Benchmark for C8H16CuN8Ni (P-1)

Volume: calculated: r²SCAN+rVV10 9.27 Å³/atom | experiment: 10.11 Å³/atom (diffraction)